r²SCAN run on Pb3Se2I2 in C2/m finished: atomic volume = 37 A^3/atom
GGA-PBEsol run on ZnBaSbF in P4/nmm finished: atomic volume = 23 A^3/atom [lab value: volume 24.08 Å³/atom (293 K, diffraction)]